Simulation summary

FeSi-type RuSi (P213), -3% biaxial strain in the (111) plane; GAM; volume 12.0 Å³ per atom
B1 aluminium nitride, biaxially strained by +1% in the (001) plane; MEAM (force field); volume 8.7 Å³ per atom [observed: unstrained AlN (P63mc): volume 10.43 Å³/atom (diffraction)]
In3Ga3As4Sb2 (P3m1); DFT (r2SCAN); volume 27.7 Å³ per atom
Mg$_{6}$Tl$_{2}$N (Fm$\bar{3}$m); optPBE-vdW; volume 19.8 Å³ per atom
NaLuRuH$_{6}$ (F$\bar{4}$3m); DFT (r2SCAN); volume 9.1 Å³ per atom
dipotassium pentafluoroaluminate (K$_{2}$AlF$_{5}$) (P4/mmm); PET-MAD-S 1.6 (machine-learned potential); volume 16.0 Å³ per atom [observed: volume 16.45 Å³/atom (diffraction)]
α-VIr, under uniaxial strain of -1.2% in the [010] direction; PET-OMat-S (machine-learned potential); volume 13.8 Å³ per atom [observed: unstrained VIr (Cmmm): volume 13.67 Å³/atom (diffraction)]
YLu3O8 (Cm); DFT (PBEsol); volume 12.1 Å³ per atom